Computed values

compound  symmetry  system  functional  remark  result  experimental value
WSSe  P-3m1  P-3m1 chemical order, 15% hetero-pairs  PBE0@PBE  -  theoretical bandgap 1.95 eV  WSSe (P3m1): optical gap 1.9 eV (film, 1 layer, 0 K, photoluminescence)
Mg3Cd2Zn3O8  P3m1  -  MACE-MPA-0 (machine-learned potential)  without LO-TO splitting  top zone-centre optical mode 562 cm^-1  -